Calculated properties

| formula | symmetry | case | experiment | method | calculated band gap [eV] |
|---|---|---|---|---|---|
| InAl2PAs2 | I-4m2 | (100) surface, 10.1 Å film | - | LDA | 0.6 |
| rock-salt NaCl | Fm-3m | - | band gap = 8.97 eV | HSE06 | 6.5 |
| CdScInO4 | R3m | (11-20) surface, 3.5 Å film | - | HSE06+D3(BJ) | 3.3 |
| indium monochloride (InCl) | - | thin film exposing the (001) face, ~9 Å thick, outermost In replaced by Li | - | HSE06 | 3.2 |
| (110) zinc blende gallium mononitride surface | - | film 11.1 angstroms in thickness | bulk GaN (zincblende, F-43m): band gap = 3.27 eV (direct) | PBE0@PBE | 3.5 |
| Pd5PtGa2 | I4/mmm | - | - | WC | 0.0 |
| PtS2 | P-3m1 | sheet, 2 layers | PtS2 (1T layered, P-3m1): band gap = 1.03 eV (few layers, film, 3.8 nm, 77 K, STS) | MS2 | 1.0 |
| titanium(III) nitride (TiN) | - | - | band gap = 0 eV (rock-salt (B1), a metal, no gap) | AM05 | 0.0 |
| ZrTiSi2N4O2 | P1 | - | - | PBEsol | 2.8 |
| Hf3S5Se | Cm | - | Hf3S5Se (alloy, P-3m1): band gap = 1.73 eV (300 K, optical absorption edge) | LDA | 0.6 |
| corundum-type In2O3 | R-3c | (0001) surface, 9.8 Å film | bulk In2O3 (corundum (α), R-3c): optical gap = 3.7 eV | HSE06@PBE | 2.6 |
| diplatinum silicide (Pt2Si) | Pnma | (010) surface plane, film 5.5 angstroms in thickness | - | PBEsol | 0.0 |